{"compound": "nickel monoboride", "space_group": "Pnma, no. 62", "method": "r2SCAN meta-GGA", "cell volume per atom [Å^3/atom]": 8, "measured": "NiB (Cmcm): volume 8.02 Å³/atom (diffraction)"}
{"compound": "Pt3S4", "space_group": "Pm-3n, no. 223", "method": "r2SCAN meta-GGA", "cell volume per atom [Å^3/atom]": 20}
{"compound": "Ta2Pt4Ni3", "space_group": "C2/m, no. 12", "method": "EAM (force field)", "cell volume per atom [Å^3/atom]": 14}
{"compound": "Tl4CdHgSe4", "space_group": "P2/m", "method": "PET-MAD-S 1.6 (machine-learned potential)", "cell volume per atom [Å^3/atom]": 31}
{"compound": "Ni2GaP", "space_group": "P21/c", "method": "MACE-MPA-0 (machine-learned potential)", "cell volume per atom [Å^3/atom]": 13}
{"compound": "Ni2AgCuIn8", "space_group": "P422, no. 89", "method": "r2SCAN meta-GGA", "cell volume per atom [Å^3/atom]": 20}
{"compound": "TiNb2", "space_group": "I4/mmm, no. 139", "method": "r²SCAN+SOC", "cell volume per atom [Å^3/atom]": 18}
{"compound": "VMo4", "space_group": "R-3m", "method": "GGA-PBEsol", "cell volume per atom [Å^3/atom]": 15}
{"compound": "Hf3C2O", "space_group": "C2/m", "method": "GGA-PBEsol", "cell volume per atom [Å^3/atom]": 12}
{"compound": "SrBeAsH", "space_group": "P3m1, no. 156", "method": "GGA-PBEsol", "cell volume per atom [Å^3/atom]": 16}
{"compound": "Rb2LiVS4", "space_group": "Fddd, no. 70", "method": "r2SCAN meta-GGA", "cell volume per atom [Å^3/atom]": 28, "measured": "volume 27.53 Å³/atom (diffraction)"}
{"compound": "Ti6CuGa2", "space_group": "P-62m", "method": "GGA-PBEsol", "cell volume per atom [Å^3/atom]": 16}
{"compound": "Y4Hf3O12", "space_group": "P-1, no. 2", "method": "r2SCAN meta-GGA", "cell volume per atom [Å^3/atom]": 13}
{"compound": "cobalt(II) hexafluoroantimonate", "space_group": "P-1, no. 2", "method": "r²SCAN+rVV10", "cell volume per atom [Å^3/atom]": 13}
{"compound": "Sr12Ag3Pt", "space_group": "R-3, no. 148", "method": "GGA-PBEsol", "cell volume per atom [Å^3/atom]": 44}
{"compound": "Pd2TeSe2S", "space_group": "P21, no. 4", "method": "GGA-PBEsol", "cell volume per atom [Å^3/atom]": 21}
{"compound": "Cs4KH5", "space_group": "R-3m, no. 166", "method": "HSE06 hybrid DFT", "cell volume per atom [Å^3/atom]": 31}
{"compound": "TeP2O6F2", "space_group": "P-3, no. 147", "method": "r²SCAN+D3(BJ)", "cell volume per atom [Å^3/atom]": 14}
{"compound": "Ag2CdSnS2Se2", "space_group": "P1, no. 1", "method": "r2SCAN meta-GGA", "cell volume per atom [Å^3/atom]": 26}
{"compound": "Co3NiPt4", "space_group": "I4/mmm, no. 139", "method": "GGA-PBEsol", "cell volume per atom [Å^3/atom]": 13}
{"compound": "Zr4N", "space_group": "Cmce", "method": "PET-OMat-S (machine-learned potential)", "cell volume per atom [Å^3/atom]": 19}
{"compound": "La2CoPdC", "space_group": "P4/mmm, no. 123", "method": "HSE06 hybrid DFT", "cell volume per atom [Å^3/atom]": 20}
{"compound": "Mg2Pd", "space_group": "I4/mcm, no. 140", "method": "r2SCAN meta-GGA", "cell volume per atom [Å^3/atom]": 19}
{"compound": "ErAuSn", "space_group": "P63mc, no. 186", "method": "r2SCAN meta-GGA", "cell volume per atom [Å^3/atom]": 23, "measured": "ErAuSn (F-43m): volume 24.02 Å³/atom (diffraction)"}